PET-OMat-S (machine-learned potential) gives alpha-Al2O3 (R-3c) (at 9 GPa) a volume of 8.4 Å³ per atom. Experiment gives Al2O3 (R-3c) at ambient pressure a volume of 8.53 Å³/atom (diffraction).
PBE predicts that Ge2SiN4 (P21/m) (+1% uniaxial strain along [001]) has a volume of 12.0 Å³ per atom.
PET-OMat-S (machine-learned potential) gives Ga4AsSb2P (#6) a volume of 26.1 Å³ per atom.
MACE-MPA-0 (machine-learned potential) predicts that inverse perovskite Ba3PbO (#221) (-2.4% biaxial strain in the (001) plane) has a volume of 32.9 Å³ per atom. When unstrained Ba3PbO (Pm-3m) is measured, the volume is 32.54 Å³/atom (diffraction).
r2SCAN gives B2 YZn (Pm-3m) (at 6 GPa) a volume of 20.9 Å³ per atom. Experiment gives YZn (Pm-3m) at ambient pressure a volume of 22.90 Å³/atom (diffraction).
SevenNet-l3i5 (machine-learned potential) predicts that NbWO5 (#107) has a volume of 19.3 Å³ per atom.
GFN1-xTB (tight binding) predicts that Al7GaP4As4 (#25) has a volume of 21.6 Å³ per atom.
PBE+U gives TaCr3O8 (#7) a volume of 10.8 Å³ per atom.
SevenNet-0 (machine-learned potential) predicts that CdHfO3 (R3c) has a volume of 13.1 Å³ per atom.
SevenNet-l3i5+D3(BJ) (machine-learned potential) gives Hf2GeSiO8 (#82) a volume of 10.1 Å³ per atom.
PET-OMAD-S (machine-learned potential) gives Ba2CuTe3 (#174) (at 6 GPa) a volume of 34.7 Å³ per atom.
LDA gives NaAlGe (#216) a volume of 20.3 Å³ per atom. In the lab, NaAlGe (P4/nmm) shows a volume of 21.46 Å³/atom (diffraction).
Stillinger-Weber (force field) predicts that Cd2SSe (#156) (P3m1 order with 25% unlike pairs) has a volume of 26.2 Å³ per atom.
Stillinger-Weber (force field) predicts that ZnS (P63mc) (+1.5% biaxial strain in the (0001) plane) has a volume of 20.0 Å³ per atom. Experimentally, unstrained ZnS (8-layer polytype, P63mc) has a volume of 19.71 Å³/atom (diffraction).
LDA predicts that HfZr3S4O4 (Cmmm) has a volume of 16.4 Å³ per atom.
Stillinger-Weber (force field) predicts that Hg3S2Se (#156) (at 3 GPa) has a volume of 24.9 Å³ per atom.